Compound & Symmetry & Case & Theory & Remark & Result & experimental value \\
\hline
chalcopyrite CuInTe2 & - & at p = 1.5 GPa & PBEsol & - & G_VRH 20.74 GPa; Young's modulus E in the Hill approximation 55.62 GPa; elastic stiffness c11 75.46 GPa; elastic stiffness c12 50.41 GPa; elastic stiffness c13 49.49 GPa; elastic stiffness c33 74.47 GPa & CuInTe2 (chalcopyrite, I-42d) at ambient pressure: Young's modulus = 64 GPa (ultrasound) \\
YP (yttrium phosphide) & No. 225 & - & BLYP & - & electronic density of states near the Fermi level (within about 0.2 eV) 0.087 states/eV per atom & - \\
C16 Al2Cu & - & - & PET-OMAD-S (machine-learned potential) & - & B0 101 GPa & bulk modulus = 117 GPa (powder, equation of state fit) \\
InGaAlP3 & P3m1 & - & PET-OMat-S (machine-learned potential) & - & B0 71 GPa & - \\
K2MgZnF6 (potassium magnesium zinc fluoride) & No. 225 & - & PBEsol & - & cell volume per atom 13.0 Å3/atom & - \\
monoclinic ZrO2 & - & at p = 12 GPa & PBE & doubtful & effective mass of electrons 1.76 m_e & - \\
CuAu-ordered InGaP2 & P-4m2 & +2% biaxial strain in the (001) plane, other dimensions held & AM05 & - & effective mass of electrons 0.07 m_e & InGaP2 (alloy, F-43m): electron mass = 0.092 m_e (film, optically detected cyclotron resonance) \\
Nb & Im-3m & -0.75% biaxial strain in the (001) plane & GFN1-xTB (tight binding) & - & total energy per atom referenced to zero strain 0.592 meV per atom; average in-plane normal stress (+ tensile, − compressive) -0.974 GPa & - \\
vacancy-ordered double perovskite Cs2SnCl6 & - & - & r2SCAN & doubtful & harmonic mean of the directional hole effective masses 1.880 m_e & - \\
Pd & - & - & RPBE & - & calculated electronic band gap 0.00 eV & band gap = 0 eV (a metal, no gap) \\
hexagonal La2O2S & P-3m1 & +0.8% biaxial strain in the (0001) plane & LDA & - & harmonic mean of the directional hole effective masses 1.615 m_e & - \\
L12 ScGa3 & No. 221 & biaxially strained by -2.25% in the (111) plane, cell otherwise fixed & PBE & without LO-TO splitting & highest optical phonon frequency at Γ 263 cm⁻¹ & - \\
zinc-blende CdSe & - & at p = 3 GPa & GW (G₀W₀@PBEsol) & - & calculated electronic band gap 1.34 eV & CdSe (zincblende, F-43m) at ambient pressure: band gap = 1.7 eV (300 K) \\
CaI2 (calcium iodide) & No. 58 & - & PET-OMAD-S (machine-learned potential) & - & G_VRH 7.19 GPa; Young's modulus E in the Hill approximation 18.98 GPa; Poisson's ratio (Hill) 0.320; polycrystalline longitudinal sound velocity 2.573 km/s; vt (polycrystal) 1.324 km/s; Debye temperature from elastic wave velocities 129.4 K & - \\
TiRuPtSi2 (titanium ruthenium platinum silicide) & No. 119 & - & PET-OMat-S (machine-learned potential) & - & elastic stiffness c44 41.54 GPa; Poisson's ratio (Hill) 0.343; polycrystalline longitudinal sound velocity 5.554 km/s; vt (polycrystal) 2.716 km/s; Debye temperature from elastic wave velocities 365.4 K & - \\
ScInN2 (scandium indium nitride) & No. 166 & - & PET-OMat-S (machine-learned potential) & - & cell volume per atom 12.3 Å3/atom & - \\